According to MACE-MPA-0 (machine-learned potential), Pt2Co2SiGe3 (Pm) has a volume of 14.6 Å³ per atom.
At the PBE level, anatase-type SnO2 (I41/amd) (-4.5% biaxial strain in the (100) plane, other dimensions held) shows a mean electron effective mass of 0.27 electron masses. In the lab, unstrained SnO2 (P42/mnm) shows an electron mass of 0.3 m_e (density-of-states).
At the PBEsol level, Ge2SiN4 (I-42d) (-1% biaxial strain in the (001) plane) shows a mean electron effective mass of 0.31 electron masses.
At the SevenNet-l3i5 (machine-learned potential) level, tetragonal CaAgCoAs2 (I-4m2, tetragonal) shows a volume of 19.1 Å³ per atom.
At the LDA level, orthorhombic ordered NiIn0.5Al1.5 (Fmm2, orthorhombic) shows a density of states within about 0.2 eV of the Fermi level of 0.436 states/eV per atom.
At the PBEsol level, monoclinic Pb3Zr2TiO9 (Pm, monoclinic) (+0.8% biaxial strain in the (010) plane) shows a volume of 14.0 Å³ per atom.
According to PBEsol, orthorhombic KLaZr2O6 (Amm2, orthorhombic) (remark: doubtful) has a mean electron effective mass of 0.72 electron masses.
According to revTPSS, cubic perovskite CaHfO3 (Pm-3m, cubic) has a volume of 13.6 Å³ per atom.
According to PBEsol, monoclinic K2S2O4ClF (Pm, monoclinic) (-3% uniaxial strain along [100]) (remark: doubtful) has a hole mass (harmonic mean over directions) of 0.535 m_e.
According to PBE0@PBE, tetragonal InGaAl2N4 (I-4, tetragonal) (-2.4% uniaxial strain along [100]) has a calculated band gap of 4.08 eV.
According to PBE0, orthorhombic ScPb2NbO6 (Amm2, orthorhombic) (-1% biaxial strain in the (001) plane) has a calculated smallest direct gap of 4.486 eV. Experiment gives unstrained ScPb2NbO6 (alloy, Pm-3m) a band gap of 3.2 eV (optical absorption edge).
At the PBE level, a 2D slab of BiInSe3 (remark: doubtful) shows an ionization potential of 6.11 eV.